First-principles data

Compound  Space group  Case  Theory  Remark  Result  measured
beta′-MoO3  P21/c  -1% biaxial strain in the (001) plane  r2SCAN  -  volume 13.2 Å³ per atom  unstrained MoO3 (P21/c): volume 13.34 Å³/atom (diffraction)
VS2  R-3m  -1.6% biaxial strain in the (0001) plane  HSE06+D3(BJ)  without LO-TO splitting  highest zone-center phonon frequency 517 cm⁻¹  unstrained VS2 (P-3m1): highest zone-centre phonon 390 cm⁻¹ (powder, 5 K, far-infrared absorption in a CsI pellet)
PdO2 (palladium dioxide)  P-3m1, trigonal  -  rev-vdW-DF2  -  bulk modulus 74 GPa  -
Zn3HgSeTe3  R3m, rhombohedral  -  evGW0@r2SCAN  -  calculated band gap 0.82 eV  -
ordered Sn0.125Ge0.125Si0.75  P-42m, tetragonal  biaxially strained by +2.4% in the (001) plane  PBEsol on HSE06 bands with spin–orbit coupling  doubtful  hole mobility at 300 K (mean over directions) 3523 cm²/(V s); hole mobility at 300 K (in the strained plane, on average) 2610 cm²/(V s); hole mobility at 300 K (normal to the strained plane) 5350 cm²/(V s)  -
Cd2MgS3  I-4m2, tetragonal  uniaxial [001] strain of +0.5%  PBEsol  -  lowest optical phonon at the zone centre (negative if imaginary) 49.23 cm⁻¹; mean lattice thermal conductivity at 300 K 9.399 W/(m K); lattice thermal conductivity across the c axis at 300 K 10.26 W/(m K); mean lattice thermal conductivity at 300 K with a single isotope of each element 9.667 W/(m K)  -
Cu3Ti  Fm-3m, cubic  -  r2SCAN  -  density 7.858 g/cm³; mean distance to the nearest neighbour 2.539 Å; lattice constant a 5.864 Å; mean distance from the Cu site to its 12 nearest neighbours 2.670 Å  -
KBiSe2  R3m  at 4.5 GPa  PBEsol  -  volume 27.1 Å³ per atom  KBiSe2 (R-3m) at ambient pressure: volume 30.22 Å³/atom (298 K, diffraction)
Ti8ZnCd  Cmmm  -  r2SCAN  -  volume 17.2 Å³ per atom  -
W2VB2  P4/mbm, tetragonal  -  r2SCAN  -  density 13.52 g/cm³; mean distance to the nearest neighbour 2.166 Å; lattice constant a 5.875 Å; lattice constant c 3.133 Å; mean distance from the W site to its 6 nearest neighbours 2.346 Å  -
ZnN6  P2_1/c, monoclinic  biaxially strained by -1% in the (001) plane  r2SCAN+D3(BJ)  -  lowest optical phonon at the zone centre (negative if imaginary) 34.47 cm⁻¹  -
Ge3Sn11  R3m, rhombohedral  -  PBEsol  -  density of states within about 0.4 eV of the Fermi level 0.120 states/eV per atom  -
NiPdTe4  P2/m, monoclinic  -  LDA  -  lowest optical phonon at the zone centre (negative if imaginary) 84.95 cm⁻¹  -
AsSeBr  R3m, rhombohedral  -  rev-vdW-DF2  doubtful  mean lattice thermal conductivity at 300 K 3.385 W/(m K); lattice thermal conductivity across the c axis at 300 K 4.611 W/(m K); lattice thermal conductivity along the c axis at 300 K 0.934 W/(m K); mean lattice thermal conductivity at 300 K with a single isotope of each element 3.406 W/(m K)  -
Cs2O8IBr  I-4m2, tetragonal  (001) in-plane biaxial strain of +1.5%, no out-of-plane cell relaxation  LDA  -  energy relative to the unstrained cell 1.542 meV/atom; mean in-plane stress, positive in tension 0.790 GPa  -
Ta3Pt4Cu  Pmmm  -  HISS  -  calculated band gap 0.00 eV  -
Zn5STe4  I-4  -  DD-PBE0  -  calculated band gap 2.13 eV  -
SnHgS2  P3m1  +1.5% uniaxial strain along [11-20]  r2SCAN  -  volume 28.3 Å³ per atom  -
CuCsC2  P4/mmm, tetragonal  -  MACE-MPA-0 (machine-learned potential)  -  formation energy 0.20 eV per atom  -
KMg4SbBi2  P4/mmm, tetragonal  -  HISS  -  calculated band gap 1.32 eV  -
CdZn3Ge2O8  R-3m  -  r2SCAN  -  density 6.338 g/cm³; mean distance to the nearest neighbour 1.885 Å; lattice constant a 6.019 Å; lattice constant c 14.58 Å; mean distance from the Ge site to its 4 nearest neighbours 1.785 Å  -
TiZr2Mg3N6  C2/m, monoclinic  -  r2SCAN-L  -  calculated band gap 0.96 eV  -
In4N2PAs  P3m1, trigonal  -  rev-vdW-DF2  doubtful: it includes the strain energy of another functional's geometry  formation energy 0.09 eV per atom  -
WC-type hafnium monosulfide  P-6m2, hexagonal  -  PET-OMat-S (machine-learned potential)  -  volume 17.1 Å³ per atom  -
CaMn2As2  P-3m1  +2% biaxial strain in the (0001) plane  HSE06  not the ground state  largest spin moment on one atom 4.616 μB; energy relative to the unstrained cell 7.300 meV/atom; mean in-plane stress, positive in tension 2.467 GPa  -
Li3PTeSe3  Cm  -  PBEsol  without LO-TO splitting  highest zone-center phonon frequency 423 cm⁻¹  -
ordered AlAs0.25Sb0.75  P3m1, trigonal  -  LDA  -  volume 26.9 Å³ per atom  -
BeMg3Te4  P-43m, cubic  -  HSE06  -  lowest optical phonon at the zone centre (negative if imaginary) 60.18 cm⁻¹  -
ZrHgCu2Se2Te2  Fmm2, orthorhombic  biaxially strained by +2% in the (100) plane  r2SCAN  -  longest distance from Se to its first shell of neighbours 2.774 Å; strain normal to the (100) plane -2.065 %  -
Be4S3O  Amm2  -  HLE16  -  mean electronic relative permittivity 4.162; long-wavelength refractive index (mean over directions) 2.040  -
WC-type VN  P-6m2  -  PET-OMAD-S (machine-learned potential)  -  bulk modulus 309 GPa  VN (Fm-3m): bulk modulus 267.7 GPa (film, from elastic constants measured by line-focus acoustic microscopy)
fluorite-type Sn2Pt  -  biaxially strained by +1% in the (111) plane  OFR2  -  calculated band gap 0.00 eV  -